[HSE06] NaSbTeS (No. 160): computed band gap = 1.61 eV
[r2SCAN+U] ZnMnAsO6 (No. 163): computed band gap = 0.00 eV
[HSE06] La2CdO4 (No. 12): computed band gap = 3.74 eV
[HSE06] Tl2Cu2GeTe4 (No. 42): computed band gap = 0.60 eV
[r2SCAN] Ca5LaMg4 (No. 123): computed band gap = 0.00 eV
[HSE06] Ra2CrPaO6 (Fm-3m): computed band gap = 4.57 eV
[HSE06] Na5TlF6 (C2/m): computed band gap = 5.43 eV
[HSE06] Ag2FeSiS4 (No. 7): computed band gap = 2.81 eV
[HSE06] perovskite NaSbO3: computed band gap = 3.02 eV; vs experiment: NaSbO3 (ilmenite, R-3): band gap 3.6 eV
[r2SCAN+rVV10] Mn2RuTe6 (No. 162): computed band gap = 0.00 eV
[r2SCAN+rVV10] Rb3BeCl5 (No. 140): computed band gap = 5.89 eV
[HSE06] Cs2FeCuH6 (P-3m1): computed band gap = 2.57 eV
[HSE06] LiLaS2 (No. 14): computed band gap = 2.80 eV
[r2SCAN+rVV10] NaTl2AlBr6 (P-3m1): computed band gap = 3.72 eV
[HSE06] BaAl2O(BO3)2 (No. 155): computed band gap = 6.39 eV; vs experiment: optical gap 6.19 eV
[HSE06] W3O8 (No. 13): computed band gap = 1.16 eV
[r2SCAN] ScCoIrIn (F-43m): computed band gap = 0.00 eV
[HSE06] Tl3CeDy2S6 (No. 12) (remark: 4f levels left out): computed band gap = 2.28 eV
[r2SCAN] CoPd3In2Se6 (No. 164): computed band gap = 0.00 eV
[HSE06] AgPtO2 (P2/m): computed band gap = 1.66 eV
[r2SCAN] TiNb3Cr8 (No. 156): computed band gap = 0.00 eV
[HSE06] SrPd2AsH (No. 63): computed band gap = 0.00 eV
[HSE06] Mg3Cr2O8 (No. 20): computed band gap = 2.13 eV
[HSE06] PaOSI (No. 160): computed band gap = 1.68 eV